| Crystal | Symmetry | Theory | Result | experiment |
|---|---|---|---|---|
| triclinic FeVO4 | P-1 | r2SCAN+U | calculated E_g (direct) 2.61 eV | band gap = 2.1 eV (phase I) |
| K₅SbH₃I | P4mm | HSE06 | calculated E_g (direct) 2.39 eV; bandgap calculated with spin–orbit coupling (SOC) 2.22 eV | - |
| GdGaO₃ | Pnma | HSE06 | calculated E_g (direct) 5.73 eV | - |
| Li₄Cd₂Si₂TeSe₇ | Pm | HSE06+D3 | calculated E_g (direct) 2.61 eV; bandgap calculated with spin–orbit coupling (SOC) 2.53 eV; crystallographic density D_x 4.41 g/cc; E_compound − E_competing phases 13 meV per atom | - |
| β-NaFeO2-type MgSnN₂ | - | HSE06 | calculated E_g (direct) 2.27 eV; bandgap calculated with spin–orbit coupling (SOC) 2.27 eV | MgSnN2 (alloy, Fm-3m): band gap = 2.3 eV |
| Cu₂CdSnSe₃S | Cm | HSE06 | calculated E_g (direct) 0.74 eV | - |
| GaGeS₂ | P3̄m1 | HSE06 | calculated E_g (direct) 1.13 eV; bandgap calculated with spin–orbit coupling (SOC) 0.74 eV | - |
| Cs(H₂S)(SeH) | Cm | HSE06 | calculated E_g (direct) 4.15 eV; bandgap calculated with spin–orbit coupling (SOC) 4.02 eV; crystallographic density D_x 2.49 g/cc; E_compound − E_competing phases 7 meV per atom | - |
| Rb₃BiSe₃ | P2₁3 | HSE06 | calculated E_g (direct) 2.89 eV; bandgap calculated with spin–orbit coupling (SOC) 2.53 eV | - |
| MgCoGaO₄ | Imma | HSE06 | calculated E_g (direct) 3.44 eV | - |
| BiScS3 | R3c | r2SCAN | calculated E_g (direct) 1.92 eV | - |
| Li5MgNbP4 | Pmmn | HSE06 | calculated E_g (direct) 1.73 eV | - |
| Cs₂Cu₂ThS₄ | C2/m | HSE06 | calculated E_g (direct) 2.10 eV; crystallographic density D_x 5.29 g/cc | - |
| KBTeO₅ | Pna2₁ | HSE06 | calculated E_g (direct) 4.12 eV | - |
| Ac₂O₂S | P3̄m1 | HSE06 | calculated E_g (direct) 4.23 eV; bandgap calculated with spin–orbit coupling (SOC) 4.01 eV | - |
| In2Se3 | Cm | r2SCAN+rVV10 | calculated E_g (direct) 0.50 eV | In2Se3 (phase not stated): smallest direct gap = 1.42 eV (direct) |
| Ge₃Se₅F₂ | P2₁ | HSE06+D3 | calculated E_g (direct) 2.47 eV; bandgap calculated with spin–orbit coupling (SOC) 2.29 eV; crystallographic density D_x 4.59 g/cc; E_compound − E_competing phases 24 meV per atom | - |
| CuAlBr₄ | P4̄2c | HSE06 | calculated E_g (direct) 4.11 eV; bandgap calculated with spin–orbit coupling (SOC) 3.98 eV | optical gap = 4.39 eV (powder, diffuse reflectance onset) |
| half-Heusler HfCoSb | - | HSE06 | calculated E_g (direct) 2.53 eV; bandgap calculated with spin–orbit coupling (SOC) 1.46 eV | - |
| NaLa2Zr2Ta3S10 | Cm | HSE06 | calculated E_g (direct) 0.85 eV | - |
| Ba₂CdSnO₅ | Ima2 | HSE06 | calculated E_g (direct) 2.49 eV | - |
| ScRhO₃ | R3̄ | HSE06 | calculated E_g (direct) 3.67 eV; crystallographic density D_x 5.89 g/cc; E_compound − E_competing phases 51 meV per atom | - |
| CaCdO2 | P4/mmm | HSE06 | calculated E_g (direct) 2.79 eV; crystallographic density D_x 5.73 g/cc | Cd0.5Ca0.5O (alloy, Fm-3m): optical gap = 2.83 eV |
| Ba₂PtH₄ | Pbcm | r2SCAN | calculated E_g (direct) 1.03 eV | - |